According to HSE06 hybrid DFT, Rb2BaThS4 (P2/m) has a calculated band gap of 3.20 eV.
At the SG4 level, AlCu (I41/amd) shows a resistivity times mean free path, ρλ (in the basal plane) of 7.283 10⁻¹⁶ Ω m² and a resistivity times mean free path, ρλ (along c) of 8.964 10⁻¹⁶ Ω m².
According to GGA-PBEsol, BiPSiZn (#24) has a lowest optical phonon at the zone centre (negative if imaginary) of 48.44 cm⁻¹.
According to GGA-PBEsol, BaHfP2O8 (P-3m1) (+1.5% biaxial strain in the (0001) plane, other dimensions held) (remark: without LO-TO splitting) has a top optical phonon of 1172 cm⁻¹.
At the HSE06 hybrid DFT level, BiLaNa2S4 (#10) shows a calculated smallest direct gap of 2.881 eV and a hole mass (harmonic mean over directions) of 0.541 m_e.
At the HSE06 hybrid DFT level, AsBi2Sc4Te (#65) shows a bulk modulus of 72 GPa.
According to HSE06 hybrid DFT, CaIr3B (Pm-3m) has an elastic Debye temperature of 410.2 K.
At the GGA-PBEsol level, ScTa2Zn6 (#191) (remark: doubtful: differences from other cells or methods may come from unequal k-meshes, smearings or other settings) shows a resistivity at 300 K of 57.7 μΩ cm.
At the GGA-PBEsol level, MoSi2-type Ti2Zn (I4/mmm) shows a density of states within about 0.4 eV of the Fermi level of 0.936 states/eV per atom and a highest zone-centre vibration of the computed cell of 280.2 cm⁻¹.
At the vdW-DF-C09 level, ZnSe (zinc(II) selenide) (+1.12% shear, axes [110] and [001]) shows a calculated smallest direct gap of 1.265 eV. In experiments on unstrained ZnSe (cubic, F-43m), the band gap is 2.67 eV (300 K).
At the optB88-vdW level, ordered RuTa0.5Nb0.5N2 (#156) (using the Ti2TaNbN4 cell parameters) shows a calculated band gap of 0.00 eV.
At the vdW-DF-cx level, Rh3V2 (#71) (remark: doubtful: it includes the strain energy of another functional's geometry) shows an energy of formation of -0.34 eV per atom.
According to GGA-PBEsol, Hf2LaNi (#123) has a lowest optical phonon at the zone centre (negative if imaginary) of 52.01 cm⁻¹.
At the HSE06 hybrid DFT level, AlN6Sc5 (#10) shows a calculated smallest direct gap of 1.169 eV and a hole mass (harmonic mean over directions) of 0.363 m_e.
According to r²SCAN+SOC, Cu3GeS4 (I-42m) has a volume of 18.0 Å³ per atom. When Cu3GeS4 (C2/c) is measured, the volume is 28.57 Å³/atom (296 K, diffraction).
According to r2SCAN meta-GGA, ordered Hg0.75Zn0.25Se0.25S0.25Te0.5 (#38) has a density of 7.219 g/cm³, a mean distance to the nearest neighbour of 2.587 Å, a lattice constant a of 4.362 Å, a lattice constant b of 8.810 Å, a lattice constant c of 12.37 Å and a mean distance from Se to its 4 nearest neighbours of 2.625 Å.
At the GGA-PBEsol level, MgLa2FeSe6 (R-3) shows an elastic constant C13 of 42.71 GPa, an elastic constant C33 of 72.55 GPa, an elastic constant C44 of 9.52 GPa, a largest spin moment on one atom of 1.359 μB, a Poisson's ratio (Hill average) of 0.422 and a longitudinal speed of sound in a polycrystal of 3.536 km/s.
According to GGA-PBEsol, CaF6NaRb2 (#225) (remark: without LO-TO splitting) has a top optical phonon of 399 cm⁻¹.
According to HSE06 hybrid DFT, α-copper indium selenide (ε_[110] = +1.6%, uniaxial) has a calculated band gap of 0.74 eV. When unstrained CuInSe2 (I-42d) is measured, the band gap is 1.04 eV (298 K).
According to optB88-vdW, BGaNP (#156) (-3.6% equibiaxial strain in (0001)) has a hole mass (harmonic mean over directions) of 0.407 m_e.
According to PBEsol+D3, BeAlGaTe3Se (P1) has a mean electron mass of 0.23 electron masses.
According to HSE06+D3, HfZrS2Se2 (Cm) (+1% uniaxial strain along [010]) has a lattice constant a of 13.87 Å, a lattice constant b of 3.735 Å, a lattice constant c of 6.386 Å, a density of 5.547 g/cm³, a mean distance to the nearest neighbour of 2.579 Å and a shortest distance from S to its first shell of neighbours of 2.525 Å.
At the r2SCAN meta-GGA level, Mg2O4Zr (#12) shows a mean electron mass of 0.85 electron masses.
According to GGA-PBEsol, ErPtBi (F-43m) (+1% biaxial strain in the (001) plane) (remark: doubtful) has a density of states within about 0.2 eV of the Fermi level of 2.776 states/eV per atom and an energy relative to the unstrained cell of 2.375 meV/atom.